- rhombohedral Co₂S₃ (dicobalt trisulfide) (space group R3, no. 146): r²SCAN mean atomic volume 16.3 Å³/atom
- monoclinic CeCoGa intermetallic (space group C2/m, no. 12): r²SCAN formation enthalpy -0.52 eV atom⁻¹
- stannite copper iron tin sulfide: r²SCAN shear modulus 29 GPa, elastic modulus 78 GPa
- monoclinic BaBeSi₂O₆ (space group P2₁, no. 4): G0W0 with the Bethe-Salpeter equation (from r2SCAN) calculated optical bandgap at the G0W0/BSE level 7.75 eV, lowest direct excitonic transition energy from G₀W₀ and the Bethe–Salpeter equation 7.79 eV, calculated Eb of the optical-gap exciton 0.75 eV
- tetragonal gadolinium scandium antimonide (GdScSb) (space group P4/nmm, no. 129): r²SCAN shear modulus 37 GPa, elastic modulus 95 GPa
- orthorhombic silver barium tin sulfide (Ag₂BaSnS₄) (space group I222, no. 23): GGA-PBE formation enthalpy -0.78 eV atom⁻¹
- triclinic EuSiB₂O₆ (space group P1, no. 1): r2SCAN+U, with Eu²⁺ and U = 5 eV bottom of the unoccupied 4f states (r2SCAN+U) 12.8 eV, energy position of the topmost occupied 4f state from r²SCAN+U 2.2 eV
- VCrBe4 (space group P-3m1): r²SCAN net magnetic moment μ 0.00 μB/atom
- Heusler Ni₂TaAl: r²SCAN ρ 10.34 g/cm^3, atomisation energy per atom 5.69 eV atom⁻¹, density of states at the Fermi level 0.51 per eV per atom
- rhombohedral scandium molybdenum fluoride (ScMoF₆) (space group R3̄, no. 148), bands: r2scan: r²SCAN energy width W of the d bands nearest the Fermi level 0.27 eV, largest hopping integral in the frontier d bands 0.030 eV, energy spread of the frontier d-orbital levels 0.01 eV
- orthorhombic LaRhZn₂ intermetallic (space group Cmcm, no. 63): r²SCAN mean atomic volume 19.6 Å³/atom
- orthorhombic thorium manganese hydride (ThMnH₈) (space group Amm2, no. 38): r²SCAN formation enthalpy -0.21 eV atom⁻¹
- orthorhombic CoICl (space group Pna2₁, no. 33): r2SCAN+rVV10 formation enthalpy -0.62 eV atom⁻¹
- tetragonal cesium thallium chloride (Cs₂TlCl₅) (space group P4/mmm, no. 123): r²SCAN mean atomic volume 37.1 Å³/atom [experimental value: Cs2TlCl5 (Pnma): volume = 32.49 Å³/atom (diffraction)]
- rhombohedral RbZnP₃O₉ (space group R32, no. 155): r²SCAN ρ 2.88 g/cm^3, decomposition energy (negative if stable) 8 meV/atom, atomisation energy per atom 5.02 eV atom⁻¹
- RbNaNi2F6 (space group P4/mmm): r2SCAN+rVV10 largest atomic magnetic moment 1.66 μB, volume magnetization μ0M 0.00 T, energy change from FM to the most stable non-FM ordering -120 meV per magnetic atom
- rhombohedral K₂Mn₂Fe₈TiO₁₇ (space group R3̄m, no. 166): r2SCAN+U largest atomic magnetic moment 3.96 μB, volume magnetization μ0M 0.00 T, energy change from FM to the most stable non-FM ordering -187 meV per magnetic atom
- monoclinic MnV₂O₆ (manganese metavanadate) (space group C2, no. 5): HSE calculated minimum direct band gap 3.21 eV [experimental value: MnV2O6 (C2/m): smallest direct gap = 1.44 eV (powder, diffuse reflectance)]
- monoclinic Ba₂MnIF₅ (space group C2/m, no. 12): HSE net magnetic moment μ 0.00 μB/atom
- AgHgAsTe3 (space group Cc), compare: mixture: GGA-PBE PBE band gap 0.75 eV
- Cu3Au-type MnNi₃: GGA-PBE ρ 8.46 g/cm^3, decomposition energy (negative if stable) -20 meV/atom, atomisation energy per atom 4.65 eV atom⁻¹, density of states at the Fermi level 0.87 per eV per atom
- SmS2 (space group P21/c): r2SCAN+rVV10 ρ 5.65 g/cm^3, decomposition energy (negative if stable) -1 meV/atom [experimental value: SmS2 (cubic): density = 5.66 g/cm³]
- tetragonal cerium iridium boride (CeIr₄B₄) (space group P4₂/n, no. 86): GGA-PBE net magnetic moment μ 0.00 μB/atom
- tetragonal technetium aluminum silicide (TcAlSi) (space group P4/nmm, no. 129): r²SCAN ρ 6.33 g/cm^3, decomposition energy (negative if stable) -127 meV/atom, atomisation energy per atom 5.52 eV atom⁻¹